Calculated properties

When GeTaS4 (I-42m) is calculated with r²SCAN+rVV10, the calculated band gap is 0.00 eV. When Tl2Re3Cl18 (P1) is calculated with r²SCAN+rVV10, the calculated band gap is 0.35 eV. We ran r2SCAN on LuNbO3 (Pbca) and found that its calculated band gap is 1.66 eV. When Tl4SnS3 (P21/c) is calculated with G0W0 with spin-orbit coupling, the calculated band gap is 1.17 eV. We ran GW (G0W0@HSE06) on Na2Cd12Se2S13 (P1) (start: HSE06) and found that its calculated band gap is 1.97 eV. We ran r2SCAN on BaCu4N2 (Cmmm) and found that its calculated band gap is 0.00 eV. We ran HSE06 on lanthanum tantalum oxynitride (LaTaON2) (Ima2) and found that its calculated band gap is 1.97 eV. Measurements on LaTaON2 (monoclinic perovskite, C2/m) find a band gap of 1.95 eV (powder, UV-vis diffuse reflectance). We ran r²SCAN+U on CuMnAsO4 (Cmcm) and found that its calculated band gap is 1.11 eV. When FePd3Ge4 (Pm) is calculated with PBEsol, the calculated band gap is 0.00 eV. We ran r²SCAN+U on MnSi2B2O8 (P-3c1) and found that its calculated band gap is 5.62 eV. When CoPd2ZrO6 (Imma) is calculated with r²SCAN+U, the calculated band gap is 0.45 eV. When BaYO(BO3) (P3_121) is calculated with r2SCAN, the calculated band gap is 4.36 eV.